First-principles data

Formula & Symmetry & System & measured & Method & Remark & Volume [Å³/atom] \\
\hline
hexagonal GePd$_2$ & - & - & - & GGA-PBE & - & 15.6 \\
hexagonal HfN$_2$W & P$\bar{6}$m2 & +1.5% uniaxial deformation along [1$\bar{1}$00] & - & GGA-PBEsol & - & 10.9 \\
trigonal C$_2$Nb$_6$P$_5$W & P3m1 & - & - & GGA-PBEsol & - & 14.1 \\
rhombohedral ordered In$_{0.8}$Al$_{0.2}$As & R3m & - & - & optB88-vdW & - & 28.6 \\
CdSnO2 & P4/nmm & at 1 GPa & - & optB88-vdW & - & 16.9 \\
trigonal AgAl$_3$Cu & P3m1 & - & - & GGA-PBEsol & - & 16.0 \\
TaNbN2 & C2/m & at 6 GPa & - & GGA-PBE & - & 10.6 \\
rock-salt silver bromide & - & - & volume = 24.07 Å³/atom (diffraction) & MS2 & - & 23.9 \\
Ga2AlPAs2 & Cm & +2% biaxial strain in the (001) plane & - & GGA-PBEsol & - & 22.4 \\
orthorhombic CoF$_{10}$In$_2$Rb & Pmma & - & - & PBE+U & - & 14.9 \\
Nb5MoC3As3 & P3m1 & - & - & GGA-PBE & - & 14.2 \\
SrTl & Pm-3m & - & volume = 32.58 Å³/atom (diffraction) & PW91 & - & 34.4 \\
O3-sodium chromite & - & - & - & GGA-PBEsol & not the ground state & 10.2 \\
trigonal HfSSe & P3m1 & - & - & PET-OMat-S+D3(BJ) (machine-learned potential) & - & 22.9 \\
GeSnS3Se & P3m1 & -4.5% biaxial strain in the (0001) plane & - & r2SCAN+rVV10 & - & 20.9 \\
tetragonal CaIrSi$_3$ & I4mm & - & - & GGA-PBE & - & 17.7 \\
Ga4NP2As & R3m & - & - & GGA-PBEsol & - & 18.5 \\
Ta3Co2NiB & Fd-3m & - & - & GGA-PBE & - & 13.3 \\
tetragonal AgTh$_2$ & I4/mcm & - & volume = 28.06 Å³/atom (diffraction) & GGA-PBEsol & - & 26.8 \\
In4GaAlN6 & #156 & uniaxial strain ε = +1% along [11-20] & - & GFN1-xTB (tight binding) & - & 15.7 \\
orthorhombic Ge$_2$Pd & Cmce & - & - & MACE-MPA-0 (machine-learned potential) & - & 17.8 \\
GeScInTe4 & Cccm & - & - & PET-MAD-S 1.6 (machine-learned potential) & - & 30.2 \\
SiC & P3m1 & - & SiC (R3m): volume = 10.33 Å³/atom (diffraction) & GGA-PBEsol & - & 10.6 \\
trigonal yttrium monobromide & P$\bar{3}$m1 & - & - & vdW-DF-cx & - & 29.5 \\
ilmenite-type lithium tantalate & R$\bar{3}$ & - & LiTaO3 (R3c): volume = 10.56 Å³/atom (diffraction) & GGA-PBE & - & 11.6 \\
rhombohedral ordered Zr$_{1.5}$Ti$_{1.5}$Hg & R32 & biaxially strained by +1% in the (10$\bar{1}$0) plane & - & LDA & - & 18.7 \\
cubic perovskite cesium cadmium chloride & - & - & volume = 28.12 Å³/atom (diffraction) & GGA-PBEsol & - & 28.3 \\
tetragonal ordered Sc$_{0.5}$Al$_{0.5}$N & P4/mmm & +1% uniaxial deformation along [100] & - & PET-OMat-S (machine-learned potential) & - & 10.3 \\
tetragonal Fe$_3$Ni$_2$ & P4/mmm & - & - & vdW-DF-cx & - & 10.8 \\
monoclinic O$_8$SiTi$_3$ & C2/m & - & - & rigid-ion Morse (force field) & - & 9.9 \\
ScZn2Te3F & P-6m2 & - & - & optB88-vdW & - & 22.1 \\
tetragonal CuIn$_2$PS$_2$ & I$\bar{4}$m2 & at 6 GPa & - & GGA-PBEsol & - & 20.8 \\